Q: What does BLYP give for TaIr2 in Fd-3m?
A: The density of states within about 0.2 eV of the Fermi energy is 1.212 states/eV per atom.

Task: estimate the DFT (PBEsol) result for B2 VRu (at p = 8 GPa).
Answer: density of states within about 0.2 eV of the Fermi energy 1.529 states/eV per atom and mean Fermi velocity ⟨v_F⟩ 3.245 10⁵ m/s

Task: estimate the DFT (PBEsol) result for Ag2 Ba1 Ge1 Se4 in I4̄2m (cell parameters taken from BaAg₂SiSe₄).
Answer: density of states within about 0.2 eV of the Fermi energy 0.015 states/eV per atom

Q: What does DFT (PBEsol) give for Cu1 Li8 in I4/mmm?
A: The density of states within about 0.2 eV of the Fermi energy is 0.467 states/eV per atom.

Q: What does optB88-vdW give for Bi1 La1 Sb1 Y1 in R3m (+2% [112̄0] uniaxial strain)?
A: The density of states within about 0.2 eV of the Fermi energy is 0.143 states/eV per atom.

Q: What does N12 give for Ba1 O6 Rh1 S1 in P312 (+1.5% [0001]/[112̄0] shear strain)?
A: The density of states within about 0.2 eV of the Fermi energy is 0.420 states/eV per atom, the spin polarization around the Fermi energy is -66.66 % and the largest atomic spin magnetic moment is 0.485 Bohr magnetons.

Task: estimate the revTPSS result for Ag1 Ru7 in Fm3̄m (cell parameters taken from AgAl₇).
Answer: density of states within about 0.2 eV of the Fermi energy 1.629 states/eV per atom

Task: estimate the DFT (r2SCAN) result for Ge2 Ru1 Sn3 Y3 in P6̄2m.
Answer: density of states within about 0.2 eV of the Fermi energy 0.510 states/eV per atom

Q: What does OFR2 give for B20 nickel monosilicide in P2₁3 (+3% [001]/[110] shear strain)?
A: The density of states within about 0.2 eV of the Fermi energy is 0.329 states/eV per atom.

Q: What does hybrid DFT (HSE06) give for Fe3Co4Mn3 in P3m1?
A: The density of states within about 0.2 eV of the Fermi energy is 0.311 states/eV per atom, the spin polarization around the Fermi energy is -23.86 % and the largest atomic spin magnetic moment is 3.931 Bohr magnetons.

Q: What does hybrid DFT (HSE06) give for TiMnTe4 in C2/m (at 8 GPa)?
A: The density of states within about 0.2 eV of the Fermi energy is 0.274 states/eV per atom, the spin polarization around the Fermi energy is 50.82 % and the largest atomic spin magnetic moment is 3.856 Bohr magnetons.

Task: estimate the MS1 result for MgNi2Ga in Fm-3m (on the lattice of MgPd2Ga).
Answer: density of states within about 0.2 eV of the Fermi energy 0.348 states/eV per atom, mean Fermi velocity ⟨v_F⟩ 6.190 10⁵ m/s, spin polarization around the Fermi energy -11.70 % and largest atomic spin magnetic moment 0.644 Bohr magnetons

Task: estimate the BEEF-vdW result for CoCu7 in P2/m (on the lattice of AgCu7).
Answer: density of states within about 0.2 eV of the Fermi energy 0.563 states/eV per atom, spin polarization around the Fermi energy -48.03 % and largest atomic spin magnetic moment 1.463 Bohr magnetons

Q: What does r2SCAN+SOC give for VTe₂ (vanadium ditelluride) in P6₃mc ((0001) in-plane biaxial strain of +2.25%)?
A: The density of states within about 0.2 eV of the Fermi energy is 0.702 states/eV per atom, the largest atomic spin magnetic moment is 1.601 Bohr magnetons and the highest atom-resolved orbital moment m_L in absolute value is 0.061 Bohr magnetons.

Q: What does DFT (PBEsol) give for In1 Mn4 Zr1 in F4̄3m (noncollinear tetrahedral spin configuration)?
A: The density of states within about 0.2 eV of the Fermi energy is 1.402 states/eV per atom, the largest atomic spin magnetic moment is 0.693 Bohr magnetons and the energy relative to the ferromagnetically initialized state is 4.956 meV per Mn atom.

Task: estimate the WC result for Pt5Ag in P4/mmm (+1.6% biaxial strain in the (100) plane, other dimensions held).
Answer: density of states within about 0.2 eV of the Fermi energy 1.509 states/eV per atom

Q: What does DFT (LDA) give for Cu1 Hf1 in Pm3̄m?
A: The density of states within about 0.2 eV of the Fermi energy is 1.332 states/eV per atom and the mean Fermi velocity ⟨v_F⟩ is 2.919 10⁵ m/s.

Q: What does DFT (r2SCAN) give for Hf2 Se4 Te2 Zr1 in P3̄m1?
A: The density of states within about 0.2 eV of the Fermi energy is 0.113 states/eV per atom.

Q: What does DFT (r2SCAN) give for Nb1 S3 Te3 W2 in Cm ((100) in-plane biaxial strain of +1.2%)?
A: The density of states within about 0.2 eV of the Fermi energy is 0.355 states/eV per atom.

Task: estimate the hybrid DFT (HSE06) result for Al4 Co1 Cu2 in C2/m ((001) in-plane biaxial strain of +1%).
Answer: density of states within about 0.2 eV of the Fermi energy 0.322 states/eV per atom

Task: estimate the DFT (LDA) result for ZrAu2Al in P63/mmc.
Answer: density of states within about 0.2 eV of the Fermi energy 0.493 states/eV per atom

Q: What does DFT (PBEsol) give for Al1 Cr1 O2 Zr6 in Amm2 (at p = 4 GPa)?
A: The density of states within about 0.2 eV of the Fermi energy is 0.714 states/eV per atom.

Q: What does TM give for Al2 Co1 Cu1 in I4/mmm (+1% [110] uniaxial strain)?
A: The density of states within about 0.2 eV of the Fermi energy is 0.485 states/eV per atom.

Q: What does LDA (VWN) give for L10 NiPt in P4/mmm (+3% [001]/[100] shear strain)?
A: The density of states within about 0.2 eV of the Fermi energy is 1.755 states/eV per atom, the mean Fermi velocity ⟨v_F⟩ is 2.877 10⁵ m/s, the spin polarization around the Fermi energy is -32.84 % and the largest atomic spin magnetic moment is 0.603 Bohr magnetons.
As measured, unstrained Ni0.5Pt0.5 (alloy, Fm-3m) has an ordered moment of 0.28 μB (for Ni, magnetic diffuse neutron scattering).

Task: estimate the r2SCAN+rVV10 result for RuI₃ (ruthenium(III) iodide) in P6₃/mcm (+4.5% [0001]/[11̄00] shear strain).
Answer: density of states within about 0.2 eV of the Fermi energy 0.961 states/eV per atom

Q: What does DFT (PBEsol) give for Hf2Zr2Al3 in P6/mmm?
A: The density of states within about 0.2 eV of the Fermi energy is 0.534 states/eV per atom.

Q: What does DFT (PBEsol) give for Zn2InSb2 in I4/mmm (-1.2% biaxial strain in the (110) plane)?
A: The density of states within about 0.2 eV of the Fermi energy is 0.352 states/eV per atom, the total energy per atom referenced to zero strain is 0.969 meV per atom and the average of the two in-plane principal stresses (tension taken as positive) is -0.621 GPa.

Task: estimate the DFT (LDA) result for Cu1 In1 Ni2 in I4̄m2 (cell parameters taken from PtNi₂In).
Answer: density of states within about 0.2 eV of the Fermi energy 0.649 states/eV per atom, mean Fermi velocity ⟨v_F⟩ 4.534 10⁵ m/s and largest atomic spin magnetic moment 0.000 Bohr magnetons

Q: What does DFT (LDA) give for Cu1 Hf1 Rh1 Zn1 in I4̄m2?
A: The density of states within about 0.2 eV of the Fermi energy is 0.435 states/eV per atom and the mean Fermi velocity ⟨v_F⟩ is 2.584 10⁵ m/s.

Task: estimate the rev-vdW-DF2 result for Mo1 Se2 Te4 Ti2 in P3m1 (cell parameters taken from Ta₂MoSe₂Te₄).
Answer: density of states within about 0.2 eV of the Fermi energy 0.503 states/eV per atom

Q: What does DFT (r2SCAN) give for Hf2 Ni1 Pt1 Si4 in Pm ((001) in-plane biaxial strain of +1.5%)?
A: The density of states within about 0.2 eV of the Fermi energy is 0.283 states/eV per atom, the total energy per atom referenced to zero strain is 4.647 meV per atom and the average of the two in-plane principal stresses (tension taken as positive) is 3.225 GPa.

Q: What does v2-sregTM give for Co1 Fe2 Ni2 Pt1 in P4mm?
A: The density of states within about 0.2 eV of the Fermi energy is 0.871 states/eV per atom, the spin polarization around the Fermi energy is -62.54 % and the largest atomic spin magnetic moment is 2.753 Bohr magnetons.